C2H10BGa (P212121): theory against experiment

### Volume
| source | value | notes |
|---|---|---|
| r2SCAN+rVV10 | 8.86 Å³/atom | calculated |
| expt. | 10.05 Å³/atom | 220 K, diffraction |